[DFT-r2SCAN] B2 FeCo: crystal density = 8.34 g/cc, energy relative to competing phases = -21 meV per atom, cohesive energy (E_coh) = 4.91 eV per atom, total density of states (TDOS) at EF = 0.32 per eV per atom [experiment: density 8.23 g/cm³ (wairauite, calculated from X-ray cell)]
[r2SCAN+U] BaCo3(P2O7)2 in P21/c: volume per atom = 12.1 A^3/atom [experiment: volume 11.99 Å³/atom (293 K, diffraction)]
[DFT-HSE06] AcS2 in C2/m: computed electronic band gap = 1.64 eV
[r2SCAN+U] 2H-BaMnO3 in P63/mmc: bulk modulus B = 92 GPa
[DFT-r2SCAN] Sr2Pb2MnFeTaWO12 in Cc: volume per atom = 13.1 A^3/atom
[DFT-r2SCAN] TlPr2MnTe5 in C2/m: formation energy from the elements = -1.15 eV per atom
[DFT-r2SCAN] NbO(AsO4) in P4/n, (001) facet: γ_surf = 0.40 J m-2
[r2SCAN+rVV10] V2AsSe2 in C2/m: volume per atom = 18.8 A^3/atom